## zinc blende AsGa in F-43m, No. 216, (001) in-plane biaxial strain of -3%
r²SCAN results
volume per atom: 22 Å³/atom
experimental value: unstrained AsGa (F-43m): volume = 22.59 Å³/atom (diffraction)